Calculated properties

Compound & Symmetry & System & observed & Theory & Remark & Result \\
\hline
rock-salt GaN & Fm-3m & - & GaN (P63mc): volume = 11.52 Å³/atom (diffraction) & DFT-LDA & - & V/N 9.3 Å³ per atom \\
In$_{5}$PAs$_{4}$ & I$\bar{4}$ & ε$_{biax}$ = +2% in the (001) plane & - & DFT (PBEsol) & - & strain perpendicular to the (001) plane -2.314 % \\
Mo & Im-3m & - & bulk modulus = 262 GPa (bcc, single crystal, 300 K, adiabatic) & LAK & - & K$_{0}$ 245 GPa \\
Ga2YBN4 & P3m1 & - & - & GW (G0W0@PBE) & - & theoretical E$_{gap}$ 2.04 eV \\
ZnNb2Se6 & P42/mnm & - & - & SCAN & - & electronic DOS in a window of about ±0.4 eV centered on the Fermi energy 0.424 states/eV per atom \\
NbNO & I41md & at 8 GPa & - & RPBE & - & CBM effective mass 0.36 m_0 \\
B8 baria & - & +1% equibiaxial strain in (0001), other strain components zero & - & rigid-ion Morse (force field) & - & elastic strain energy 1.566 meV per atom; ⟨σ$_{∥}$⟩ (tension positive) 1.173 GPa \\
MgS & P63mc & +2.4% biaxial strain in the (0001) plane, other dimensions held & - & PET-OMAD-S+D3(BJ) (machine-learned potential) & - & elastic strain energy 10.12 meV per atom; ⟨σ$_{∥}$⟩ (tension positive) 2.952 GPa \\
WMoO4 & P-6m2 & +0.5% uniaxial strain along [1-100] & - & GW (G0W0@PBEsol) & - & theoretical min. direct gap 2.046 eV \\
AlInN$_{2}$ & P3m1 & - & - & DFT (PBE) & doubtful & average ε$_{∞}$ 6.534; isotropically averaged refractive index n(λ → ∞) 2.556 \\
Pb$_{4}$C$_{3}$Ge & P$\bar{4}$3m & - & - & PET-MAD-S 1.6 (machine-learned potential) & - & V/N 21.9 Å³ per atom \\
orthorhombic NiTiSi & - & ε$_{biax}$ = -1% in the (001) plane & - & CHGNet 0.3.0 (machine-learned potential) & - & elastic strain energy 1.104 meV per atom; ⟨σ$_{∥}$⟩ (tension positive) -1.252 GPa \\
rutile titanium(IV) oxide & - & - & - & r2SCAN meta-GGA & doubtful: it includes the strain energy of another functional's geometry & E − E(P3121) -140.5 meV per atom \\
AlTi$_{2}$Se$_{4}$ & Fd$\bar{3}$m & under 9 GPa & - & SCAN & - & electronic DOS in a window of about ±0.4 eV centered on the Fermi energy 0.387 states/eV per atom; spin polarisation near the Fermi level 50.29 % \\
ZnO (zinc monoxide) & F$\bar{4}$3m & ε$_{biax}$ = -1.5% in the (110) plane & unstrained ZnO (P63mc): electronic permittivity = 3.7; unstrained ZnO (zincite, P63mc): refractive index = 2 & DFT (PBEsol) & doubtful & average ε$_{∞}$ 6.281; isotropically averaged refractive index n(λ → ∞) 2.506 \\
hcp gold & P6$_{3}$/mmc & ε$_{biax}$ = +1.6% in the (11$\bar{2}$0) plane & - & PBE+D3 & - & frequency of the lowest Γ-point optical mode (negative values denote imaginary frequencies) 18.22 cm^-1 \\
SnTiCa$_{2}$O$_{6}$ & P4/mmm & - & - & DFT (PBEsol) & - & V/N 12.2 Å³ per atom \\
Fe2Co3Ag3 & P4mm & - & - & PET-OMat-S (machine-learned potential) & - & V/N 13.9 Å³ per atom \\
TaMoS4 & - & sheet & - & r2SCAN+rVV10 & - & electronic DOS in a window of about ±0.2 eV centered on the Fermi energy 0.394 states/eV per atom \\
SnZrNbSe$_{6}$ & - & 2D sheet & - & DFT-LDA & - & work function φ 5.70 eV \\
TlCuF$_{4}$ & R$\bar{3}$m & - & - & DFT (PBE) & - & magnetization M 0.07 Bohr magnetons per atom \\
Cd$_{3}$MgSe$_{2}$Te$_{2}$ & P3m1 & - & - & GLLB-SC & - & hole conductivity effective mass (directional harmonic mean) 0.369 m_0 \\
NiCu4 & R-3m & - & - & SCAN & doubtful: it includes the strain energy of another functional's geometry & formation energy per atom 0.02 eV/atom \\
PtHfSi & F$\bar{4}$3m & - & PtHfSi (Pnma): volume = 15.91 Å³/atom (diffraction) & r2SCAN meta-GGA & - & V/N 18.6 Å³ per atom \\
ZrHfCl$_{8}$ & P2 & ε$_{biax}$ = +1.5% in the (001) plane & - & rev-vdW-DF2 & - & V/N 27.8 Å³ per atom \\
rock-salt tin monotelluride & - & +2.4% strain along [110], no Poisson relaxation & - & DFT (PBEsol) & - & elastic strain energy 4.580 meV per atom; uniaxial normal stress (compression negative) 1.885 GPa \\
TaRuSr$_{2}$O$_{6}$ & P4/mmm & ε$_{biax}$ = -0.8% in the (001) plane & - & DFT (PBEsol) & - & V/N 12.4 Å³ per atom \\
L12 PtNi3 & Pm-3m & - & - & DFT (PBEsol) & - & V/N 11.7 Å³ per atom \\
YSc3Al2N6 & P3m1 & P3m1 order with 17% unlike pairs & - & DFT (PBEsol) & doubtful: the gap is so narrow that the bands may be crossed or inverted & theoretical E$_{gap}$ 0.14 eV \\
CsSbP$_{2}$ & Fd$\bar{3}$m & - & - & DFT-LDA & - & formation energy per atom 0.54 eV/atom \\
AlB$_{12}$C$_{2}$ & R$\bar{3}$m & - & - & PET-OMAD-S (machine-learned potential) & without LO-TO splitting & maximum zone-center phonon frequency (no LO-TO splitting) 1076 cm^-1 \\
Na$_{2}$SnCl$_{6}$ (sodium chlorostannate) & Fm$\bar{3}$m & - & - & DFT (PBEsol) & - & V/N 25.9 Å³ per atom \\